First-principles data

ordered Cs0.5Li2.5Bi in P3m1
functional: PET-MAD-S 1.6+D3(BJ) (machine-learned potential)
average volume per atom: 27.5 Å3/atom

TaV3O10 in P1
functional: DFT-PBEsol
average volume per atom: 10.8 Å3/atom

ordered Mg0.5Zn0.5Ag2SiS4 in Amm2
functional: DFT-HSE06
average volume per atom: 21.4 Å3/atom

Cs2TcBr6 in Fm-3m
functional: mBEEF
average volume per atom: 36.7 Å3/atom

AgAlTe2 in I-42d
functional: r2SCAN+D3(BJ)
average volume per atom: 30.1 Å3/atom
expt.: volume 29.31 Å³/atom (diffraction)

ordered Si0.5Ge0.5N2 in P2_1/c
functional: DFT-PBEsol
average volume per atom: 7.9 Å3/atom

Zr2S in P-3m1
functional: r2SCAN+D3(BJ)
average volume per atom: 20.0 Å3/atom

ordered Sn0.5Ge0.5Bi2Se4 in Cm
functional: rev-vdW-DF2
average volume per atom: 28.0 Å3/atom